Within strained cells' stresses (r2SCAN+rVV10), rhombohedral CdGaPS (R3m, No. 160) is found to have a longitudinal elastic stiffness given to AMSET of 120 GPa.
Within r2SCAN+rVV10, tetragonal Ni6SbTe2 (I4mm, No. 107) is found to have an E_f of -0.15 eV/atom.
Zn3MoN4 (Pmn21) was studied in r²SCAN, where its TDDFT absorption depth at 30.4 nm equals 17.0 nm, its TDDFT absorption depth at 58.4 nm equals 11.8 nm, its TD-DFT reflectivity R at λ = 30.4 nm equals 0.63 % and its TD-DFT reflectivity R at λ = 58.4 nm equals 8.9 %.
Within r2SCAN0, orthorhombic CuCd2F5 (Cmcm, No. 63) is found to have a V/N of 15.3 Å^3/atom.
Within r2SCAN+rVV10, a (103)-oriented surface of tetragonal niobium arsenide (NbAs) (I4_1md, No. 109) is found to have an E_surf of 2.24 J m-2.
In experiments on Ho4CdS7 (monoclinic, C2/m), the density is 6.33 g/cm³ (X-ray). monoclinic Ho4CdS7 (Cm, No. 8) was studied in r²SCAN, where its theoretical density equals 6.20 g cm⁻³ and its ΔE vs. competing phases equals 46 meV atom⁻¹.
Within r2SCAN+rVV10, BaNiO3-type barium titanium selenide is found to have a spin polarization of the current (negative for minority spin) of 0.00 %, an RMS Fermi velocity vF,rms of 2.77 10⁵ m/s, a lowest Drude plasma frequency in any crystal direction of 1.02 eV, an electron mean free path–resistivity product λρ_0 of 87.2 10⁻¹⁶ Ω m², a ρλ along the best axis of 52.1 10⁻¹⁶ Ω m² and a resistivity × electron MFP, worst axis of 131.3 10⁻¹⁶ Ω m².
Within MPB, on r2SCAN+rVV10 with the gap of HSE06, orthorhombic ordered Mg0.25Cd0.75S (Pmn2_1, No. 31) is found to have a min. pitch of two adjacent waveguides operating at 1550 nm of 2030 nm.
wolframite-type nickel molybdate was studied in r2SCAN+U, where its magnetization M equals 0.00 Bohr magnetons per atom.
orthorhombic Ba3Ga3Si (Imm2, No. 44) was studied in r²SCAN (remark: the magnetic order is undecided), where its magnetization M equals 0.09 Bohr magnetons per atom.
orthorhombic silver metagermanate (Ag2GeO3) (P2_12_12_1, No. 19) was studied in r²SCAN, where its V/N equals 14.3 Å^3/atom.
tetragonal TiSn2O4 (P4_2/mbc, No. 135) was studied in r2SCANh, where its V/N equals 15.3 Å^3/atom.
tetragonal Ba5Bi3O (I4/mcm, No. 140) was studied in HSE06 (remark: the magnetic order is undecided), where its magnetization M equals 0.00 Bohr magnetons per atom.
orthorhombic Nb8Ru (133) (Fmmm, No. 69) was studied in r2SCAN+rVV10, where its E_surf equals 2.65 J m-2.
InSbS3 (P21/m) was studied in r2SCAN+rVV10, where its elastic shear modulus equals 20 GPa and its Young's modulus equals 51 GPa.
Experimentally, FeGa3 (P42/mnm) has a thermal conductivity of 3.2 W/(m K) (300 K, less the electrons' part, lattice part). tetragonal iron trigallide (FeGa3) (P4_2/mnm, No. 136) (temperature: 300) was studied in Boltzmann equation in PET-MAD, on a structure that the potential relaxed and DFT didn't, where its average lattice thermal conductivity at 300 K from the Boltzmann transport equation with a machine-learned potential equals 4.59 W m⁻¹ K⁻¹, its lattice thermal conductivity (LTC) along the highest-LTC direction, MLFF-based BTE, 300 K equals 4.71 W m⁻¹ K⁻¹, its smallest principal value of the MLIP-based BTE lattice thermal conductivity tensor at 300 K equals 4.35 W m⁻¹ K⁻¹, its lattice thermal conductivity anisotropy ratio κ_max/κ_min at 300 K (BTE, machine-learned potential) equals 1.08, its MLIP-BTE average κ_lat at 300 K with no isotope scattering equals 4.63 W m⁻¹ K⁻¹ and its average fractional linewidth Γ/ω at T = 300 K from the phonon BTE with an ML potential equals 1.33 %.